Computed values

α-N4Si3, substitutional Sb on the Si site (site 2 of 2), 1 of 12 replaced / DFT-LDA (remark: doubtful: the moment doesn't fit the electron count, so bands are partly filled on this k-mesh) / calculated largest Eg near the Fermi energy 1.743 eV / calculated highest occupied to lowest unoccupied eigenvalue gap 0.000 eV; vs measured: undoped N4Si3 (P31c): optical gap = 5.6 eV (powder, diffuse reflectance edge)